Simulation summary

DFT (PBEsol) run on Al2 Cu1 (space group No. 12), (100) facet, t_film = 15.9 Å finished: work function = 4.2 eV
DFT (PBEsol) run on Ag3 Ni2, thin (100)-oriented layer, about 8 Å thick, with copper in place of the outermost silver finished: maximum atom-resolved spin moment = 0.220 Bohr magnetons
DFT (r2SCAN) run on BaAgAs (space group P63/mmc), (11-20) surface, 9.1 Å film finished: ionization energy = 3.4 eV
PET-MAD-S 1.6 (machine-learned potential) run on Ca1 Mg1 Se8 Sn2 Zn2 (space group No. 5) (remark: doubtful: the cell and its end members may not have kept one structure) finished: formation energy referenced to the Aem2 phases of MgZnSnSe4 and CaZnSnSe4 = 18.06 meV/atom
DFT (PBEsol) run on rock-salt ZnO (space group No. 225), (110) facet, t_film = 9.1 Å finished: surface energy σ = 1.6 J m⁻²
SevenNet-l3i5 (machine-learned potential) run on tetragonal SiS2 (space group No. 122) finished: volume per atom = 23 A^3/atom [experimental value: volume 21.34 Å³/atom (diffraction)]
DFT (PBEsol) run on corundum V2O3, (0001) facet, t_film = 4.7 Å finished: surface energy σ = 1.9 J m⁻²
WC run on BaSrSi4 (space group I-4m2), (100) surface, 4.5 Å film finished: density of electronic states g(E) within roughly 0.2 eV on either side of the Fermi level = 0.532 states/eV per atom
r2SCAN+D3(BJ) run on bcc Li finished: density of electronic states g(E) within roughly 0.4 eV on either side of the Fermi level = 0.430 states/eV per atom
PBE+D3(BJ) run on 2H-MoS2 (space group No. 194), I_S defect, x_I = 25% finished: a = 3.222 Å, c-axis length = 12.75 Å, mean distance between the dopant and its 3 nearest neighbours = 2.839 Å, per-atom volume change ΔV/V_0 = 10.72 %
DFT (PBEsol) run on A15 Nb3Ir, Au_Ir defect, 1 out of 8 finished: a = 5.121 Å, mean distance between the dopant and its 12 nearest neighbours = 2.900 Å, per-atom volume change ΔV/V_0 = 0.448 %
PET-OMat-S (machine-learned potential) run on Ge4 Si3 Sn1 (space group No. 115), V_Si^{0} defect (site 2 of 2), 32 atoms per supercell, pure elements as reference finished: defect formation energy = 2.4 eV
HSE03 run on Ba1 N8 Si6 (space group No. 44), C_N defect (site 3 of 3), 1 out of 16 finished: calculated largest E_g near the Fermi energy = 1.802 eV, calculated energy gap between occupied and unoccupied states = 1.730 eV, total spin magnetic moment of the cell = 1 Bohr magnetons, maximum atom-resolved spin moment = 0.356 Bohr magnetons
DFT (r2SCAN) run on Mn1 S1 (space group No. 166), Se_S defect, 1 out of 14 (remark: doubtful: it includes the strain energy of another functional's geometry) finished: ΔE_sub = 0.5 eV
DFT (PBE) run on Co2 Pt1 Si6 (space group No. 71) finished: volume per atom = 14 A^3/atom
DFT (PBEsol) run on Sc2In2AlN5 (space group R3m) finished: a = 3.173 Å, c-axis length = 38.40 Å, density = 6.199 g/cm^3, average nearest-neighbor distance = 2.207 Å, average distance from Al to its 6 nearest neighbors = 2.141 Å